Calculated properties

HgRb₂F₄ [I4/mmm, No. 139] | r2SCAN+rVV10 | mean atomic volume 20.2 Å^3/atom
Cu₃ZnO₆H₆Cl₂ [R3̄m, No. 166] | r2SCAN meta-GGA | mean atomic volume 10.5 Å^3/atom; vs measured: volume = 10.51 Å³/atom (130 K, diffraction)
TaLa₂N₃S [P4/nmm, No. 129] | DFT (PBE) | mean atomic volume 16.8 Å^3/atom
GaLaCa₂ [I4/mmm, No. 139] | r2SCAN meta-GGA | mean atomic volume 30.9 Å^3/atom
tellurium dioxide (TeO₂) [Pnma, No. 62] | r2SCAN meta-GGA | mean atomic volume 13.9 Å^3/atom; vs measured: TeO2 (P41212): volume = 14.66 Å³/atom (diffraction)
BaFe₂CmO₅ [P4/mmm, No. 123] | r2SCAN+U | mean atomic volume 13.2 Å^3/atom
Pd₂K₃F₁₂ [P4̄m2, No. 115] | r2SCAN meta-GGA | mean atomic volume 16.4 Å^3/atom
FeV₃As₂ [P4̄m2, No. 115] | DFT (PBEsol) | mean atomic volume 13.1 Å^3/atom
V₂RhO₅F [Pmn2₁, No. 31] | r2SCAN meta-GGA | mean atomic volume 10.3 Å^3/atom
FeAuC₃N₃ [P1̄, No. 2] | r2SCAN meta-GGA | mean atomic volume 17.4 Å^3/atom
Zn₂Ir₅MgB₂ [Cmmm, No. 65] | r2SCAN meta-GGA | mean atomic volume 13.1 Å^3/atom
Cs2AgI [Fm-3m] | r2SCAN+rVV10 | mean atomic volume 44.6 Å^3/atom
BaZnBi2 [I4/mmm] | r2SCAN+rVV10 | mean atomic volume 31.6 Å^3/atom
MnAg₂Cl₄ [P4̄2m, No. 111] | r2SCAN+U+rVV10 | mean atomic volume 25.6 Å^3/atom
KFeC₃N₃ [R3̄m, No. 166] | r2SCAN meta-GGA | mean atomic volume 15.2 Å^3/atom
CuFe2S3Br [Cm] | r2SCAN meta-GGA | mean atomic volume 21.1 Å^3/atom
V₂CrScO₆ [Ibca, No. 73] | r2SCAN+U | mean atomic volume 10.7 Å^3/atom
potassium hexachlorohafnate (K₂HfCl₆) [Fm3̄m, No. 225] | r2SCAN+rVV10 | mean atomic volume 26.9 Å^3/atom
ReO2 [Pbcn] | DFT (PBEsol) | mean atomic volume 10.3 Å^3/atom; vs measured: volume = 10.41 Å³/atom (diffraction)
ZrLu₂O₃F₄ [C2, No. 5] | r2SCAN meta-GGA | mean atomic volume 11.5 Å^3/atom
Y₄Ca₅Te₁₁ [R3̄m, No. 166] | r2SCAN+rVV10 | mean atomic volume 33.3 Å^3/atom
PrFeCo3Si4 [I4/mmm] | r2SCAN meta-GGA | mean atomic volume 13.2 Å^3/atom
Ni₂BaGe₂ [Cmcm, No. 63] | r2SCAN+rVV10 | mean atomic volume 20.2 Å^3/atom
tricopper silicide (Cu₃Si) [Fm3̄m, No. 225] | r2SCAN meta-GGA | mean atomic volume 11.7 Å^3/atom
clinopyroxene CrNaGe₂O₆ | DFT (PBE) | mean atomic volume 11.9 Å^3/atom; vs measured: volume = 11.41 Å³/atom (295 K, diffraction)
Pd₂Rb₅Cl₉ [I4/mmm, No. 139] | r2SCAN+rVV10 | mean atomic volume 29.1 Å^3/atom
GaDy₃O₆ [Cmc2₁, No. 36] | DFT (PBE) | mean atomic volume 13.5 Å^3/atom; vs measured: volume = 13.43 Å³/atom (diffraction)
Ni₃W₃C [Fd3̄m, No. 227] | r2SCAN+rVV10 | mean atomic volume 11.8 Å^3/atom
Sn₂MnSe₃ [P2₁/m, No. 11] | r2SCAN meta-GGA | mean atomic volume 28.1 Å^3/atom
La₂O₂F [P4/nmm, No. 129] | r2SCAN+rVV10 | mean atomic volume 20.1 Å^3/atom
NaF2 [Immm] | r2SCAN+rVV10 | mean atomic volume 13.6 Å^3/atom
copper cobalt tin selenide (Cu₂CoSnSe₄) [I4̄2m, No. 121] | r2SCAN meta-GGA | mean atomic volume 22.6 Å^3/atom; vs measured: volume = 22.72 Å³/atom (diffraction)